ordered BeGe<sub>0.5</sub>Si<sub>0.5</sub>N<sub>2</sub> (I-4) / r2SCAN + SOC / hole-band spin splitting 0.00 meV / CB spin splitting 0.00 meV
yttrium rhodium silver boride (Y<sub>2</sub>Rh<sub>5</sub>AgB<sub>2</sub>) (P4/mbm) / r2SCAN / lightness in the CIE L*a*b* color space 78 / a* 4 / colour coordinate b* 6 / C* (CIELAB color) 7
C<sub>15</sub>H<sub>11</sub>NO<sub>4</sub>S (P-1) / r2SCAN+rVV10 / density of states effective mass for electrons 5.6 m0 / effective density of states in the conduction band at 300 K 3.3e+20 cm^-3 / energy distance from the lowest conduction band to the next 0.10 eV / hole effective mass 9.8 m0 / hole DOS effective mass 11 m0 / valence band effective density of states N<sub>v</sub> at 300 K 8.9e+20 cm^-3
Mg-Pd-Cu compound Mg<sub>2</sub>PdCu (P4/mmm) / r2SCAN / shortest Mg–Cu bond length 2.72 Å / shortest Mg–Pd bond length 2.72 Å
Mg-Mo-Rh compound MgMoRh<sub>2</sub> (P4/mmm) / r2SCAN / spectral extent of optical hyperbolicity 0.00 eV / average interband ε₂ between 800 and 2500 nm 35
HfFe2Al10 (Cmcm) / r2SCAN (remark: metallic, and in good metals electrons carry most of the heat) / ratio of bulk to shear moduli (K/G) 1.62 / longitudinal wave velocity 6.94 km/s / shear wave velocity 4.03 km/s / Debye velocity 4.48 km/s / θ<sub>Debye</sub> 544 K / κ<sub>min</sub> 1.4 W/m-K
Mg6Pt5 (Cmmm) / r2SCAN / spectral extent of optical hyperbolicity 0.00 eV / average interband ε₂ between 800 and 2500 nm 42
barium bismuth oxide (Ba<sub>4</sub>Bi<sub>2</sub>O<sub>9</sub>) (P-1) / r2SCAN / elastic shear modulus 26.4 GPa / Young's modulus of elasticity 70.5 GPa / Poisson's ratio σ 0.34 / density 7.02 g/cm³ / bulk modulus of elasticity 63.7 GPa / universal anisotropy factor A<sub>U</sub> 2.1
Ra2InO3Br (P4/nmm) / r2SCAN + SOC / hole-band spin splitting 0.00 meV / valence-band linear Rashba/Dresselhaus spin-splitting coefficient 0.00 eV Å / CB spin splitting 0.00 meV / spin-splitting coefficient α for conduction electrons 0.00 eV Å
titanium bismuth antimonide (Ti<sub>8</sub>Bi<sub>2</sub>Sb) (C2/m) / r2SCAN / occupation n_3d per Ti atom 3.0 / normalized first moment of the occupied Ti 3d projected density of states about E<sub>F</sub> -1.41 eV / occupation n_6s per Bi atom 1.6 / normalized first moment of the occupied Bi 6s projected density of states about E<sub>F</sub> -12.13 eV / occupation n_6p per Bi atom 3.8 / normalized first moment of the occupied Bi 6p projected density of states about E<sub>F</sub> -3.94 eV
lanthanum dicyanamide (Cmcm) / r2SCAN / energy separation between the two highest valence bands 0.00 eV
bismuth telluride (R-3c) / r2SCAN shifted to the HSE06 gap + SOC / static index of refraction (electronic only) 5.39 / electronic dielectric constant 29.1 / refractive index at 589 nm 3.59 / Δn (long-wavelength limit) 0.096 / birefringence at 589 nm 0.297 / direct absorption edge (α = 1 μm⁻¹) 0.54 eV [measured: Bi2Te3 (R-3m): refractive index 9.2, electronic permittivity 85 (single crystal, in the basal plane, infrared optics)]